Computed values

Formula & Symmetry & Functional & Remark & Calculated E$_{gap}$ [eV] & experiment \\
\hline
Rb2NaErF6 & Fm-3m & HSE06 & 4f levels left out & 8.89 & - \\
BaGe$_2$ & Pnma, #62 & HSE06 & - & 0.92 & band gap 1.0 eV (orthorhombic) \\
body-centered cubic Ag$_3$PO$_4$ & - & r2SCAN+rVV10 & - & 0.55 & - \\
Cs$_2$ClF$_3$ & I4mm, #107 & HSE06 & - & 5.05 & - \\
BiMnTe2I & R3m & HSE06 & - & 1.73 & - \\
ScPd$_2$Sb & Fm$\bar{3}$m, #225 & r2SCAN & - & 0.00 & - \\
HgAlS$_2$ & Pbam, #55 & DD-RSH-CAM with spin-orbit coupling & - & 3.01 & - \\
ZnTe & R3m, #160 & HSE06 & - & 2.25 & ZnTe (F-43m): band gap 2.26 eV \\